DFT results

r²SCAN predicts that monoclinic Au₂Ag₈In (space group C2/m) has a near-Fermi-level density of states (DOS, window half-width ≈ 0.4 eV) of 0.258 states/eV per atom.
r²SCAN gives orthorhombic ZrGe₃ (space group Cmcm) a lattice parameter a of 3.871 Å, a b-axis lattice constant of 19.79 Å, a c-axis length of 3.832 Å, a ρ of 6.996 g cm⁻³, an average nearest-neighbour interatomic distance of 2.588 Å and a shortest nearest-neighbor distance of 2.467 Å.
N12 gives Cu substituting for Ir in IrO2 (space group P42/mnm) (1 in 16) (remark: doubtful: it includes the strain energy of another functional's geometry) a ΔE_sub of 1.1 eV.
SG4 predicts that a (101) slab of Th₂Ge (thickness ≈ 12 Å, Sn substituted for the outermost Ge) has a near-Fermi-level density of states (DOS, window half-width ≈ 0.2 eV) of 1.099 states/eV per atom.
r²SCAN gives Pd substituting for Al in ZnAl2O4 spinel (space group Fd-3m) (1 in 8) a computed HOMO-LUMO energy gap ΔEHL of 0.415 eV.
HSE06 gives a neutral C interstitial in HfPd14Al (space group P4/mmm) (32-atom cell) a near-Fermi-level density of states (DOS, window half-width ≈ 0.4 eV) of 0.533 states/eV per atom.
HLE16 gives CaInVF6 (space group P312) a computed HOMO-LUMO energy gap ΔEHL of 0.123 eV.
PBEsol gives a (001) slab of Ti₂Co₇ (thickness ≈ 12 Å, Ni substituted for the outermost Co) a near-Fermi-level density of states (DOS, window half-width ≈ 0.2 eV) of 1.278 states/eV per atom, a near-EF spin polarization of -37.34 % and a maximum local spin moment of 1.271 μ_B.
PBEsol gives tetragonal AuCuIn₄ (space group P4/mmm) a near-Fermi-level density of states (DOS, window half-width ≈ 0.4 eV) of 0.349 states/eV per atom.
r²SCAN predicts that a neutral Rh interstitial in SrRhO6I (space group P312) (27-atom cell) has a largest host-atom relaxation distance of 0.665 Å.
HSE06 predicts that O_{N} (site 3 of 6) in monoclinic Nb₆WCN₆ (space group Cm) (sublattice concentration 1/12) has a near-Fermi-level density of states (DOS, window half-width ≈ 0.4 eV) of 0.070 states/eV per atom.
r²SCAN gives tetragonal BaAgO₂ (space group P4/mmm) a near-Fermi-level density of states (DOS, window half-width ≈ 0.4 eV) of 0.171 states/eV per atom.
r²SCAN gives an orthorhombic Rb₅Au₃O₂(100) slab (space group Pbam) (thickness t = 11.0 Å) a conduction band minimum below the vacuum level of 1.7 eV.
BEEF-vdW predicts that a (101̄0) slab of MgNi₂In (thickness t ≈ 11 Å (ordered-cell indices), Tl substitution at the outermost In sites) has a near-Fermi-level density of states (DOS, window half-width ≈ 0.2 eV) of 0.659 states/eV per atom.
LDA predicts that P_{O} (site 1 of 3) in orthorhombic Ag₂BiO₃ (space group Pnn2) (sublattice concentration 1/12) (remark: doubtful: it includes the strain energy of another functional's geometry) has a ΔE_sub of 2.2 eV.
r²SCAN predicts that CsK2YbP2O8 (space group P-3m1) has a lattice parameter a of 5.605 Å and a c-axis length of 7.921 Å. In experiments on it, a = 5.62, c = 7.998 Å (293 K, diffraction).
PBEsol predicts that the (001) surface of Ni2Cu (space group C2/c) (6.1 Å film) has a near-Fermi-level density of states (DOS, window half-width ≈ 0.2 eV) of 1.706 states/eV per atom, a near-EF spin polarization of -77.67 % and a maximum local spin moment of 0.590 μ_B.
r²SCAN gives hexagonal Ti₄C₂AsSe (space group P6̄m2) a lattice parameter a of 3.243 Å and a c-axis length of 11.75 Å.
r²SCAN gives Bi substituting for Hg in Cu2HgSiS4 (space group Pmn21) (1 in 4) (remark: doubtful: a missing or small moment may come from starting with too little spin, or none) a computed widest gap in the density of states around EF of 0.824 eV and a computed HOMO-LUMO energy gap ΔEHL of 0.000 eV.
rev-vdW-DF2 predicts that Va_{Pb}× in trigonal PbCd₂STe₂ (space group P3m1) (24-atom supercell, referenced to the pure elements) (remark: doubtful: it relaxed to a cell whose proportions differ from the given one's by over 8%) has a ΔEf of 2.2 eV.
AM05 predicts that cubic Mn₁₁Si₅ (space group Pm3̄m) (remark: doubtful) has a near-Fermi-level density of states (DOS, window half-width ≈ 0.4 eV) of 1.024 states/eV per atom, a near-EF spin polarization of 53.79 % and a maximum local spin moment of 2.218 μ_B.
rVV10 gives hexagonal PbAt₂ (space group P6₃mc) a mean atomic volume of 45 Å^3/atom.
rVV10 predicts that Va_{S}× (site 1 of 5) in trigonal W₃MoS₅Te₃ (space group P3m1) (periodic cell with 36 atoms) (remark: doubtful) has a total magnetic moment per cell of 0.118 μ_B and a maximum local spin moment of 0.033 μ_B.
r²SCAN predicts that Ag substituting for Mn in MgMnHfSe4 (space group Imma) (1 in 4) has a ΔE_sub of 2.0 eV.
PBEsol gives a (010) film of Hf2Co2Zn (about 10 Å thick (on the ordered crystal's own axes)) a lattice parameter a of 3.983 Å, a b-axis lattice constant of 7.317 Å, an average nearest-neighbour interatomic distance of 2.385 Å and a thickness t measured between outermost atomic centres of 9.494 Å.
BEEF-vdW predicts that TiNiSi (space group P-62m) (remark: doubtful: it includes the strain energy of another functional's geometry) has a heat of formation of -0.8 eV atom⁻¹.
optPBE-vdW predicts that a tetragonal Cs₅HF₄(110) slab (space group I4/m) (thickness t = 6.7 Å) has a valence band maximum below the vacuum level of 3.4 eV.
PET-OMat-S (machine-learned potential) predicts that trigonal Hf₂Ni₄ZnAl (space group P3̄m1) has an elastic constant C44 of 58.54 GPa, a νH of 0.325, a longitudinal wave velocity of the polycrystalline aggregate of 4.886 km s⁻¹, an isotropic aggregate VS of 2.490 km s⁻¹ and a Debye temperature from elastic constants of 341.9 K.
WC predicts that a neutral Sc vacancy (site 1 of 7) in Sc14HfTi (space group Amm2) (32-atom cell, from the pure elements) (remark: doubtful: it includes the strain energy of another functional's geometry) has a ΔEf of 2.0 eV.
LDA predicts that a monoclinic Ba₄Sr₂Ca₃(100) slab (space group C2/m) (thickness t = 9.4 Å) (remark: doubtful) has a near-Fermi-level density of states (DOS, window half-width ≈ 0.2 eV) of 1.711 states/eV per atom.
PET-OMat-S (machine-learned potential) predicts that a neutral N vacancy (next to 2 Al, 1 Ga and 1 In) in In2Ga3Al2N7 (space group Cm) (42-atom cell, from the pure elements) has a ΔEf of 2.9 eV.
v2-sregTM predicts that rhombohedral KSmS₂ (space group R3̄m) has a near-Fermi-level density of states (DOS, window half-width ≈ 0.2 eV) of 1.006 states/eV per atom, an average vF of 0.568 10⁵ m/s, a near-EF spin polarization of 100 % and a maximum local spin moment of 5.014 μ_B.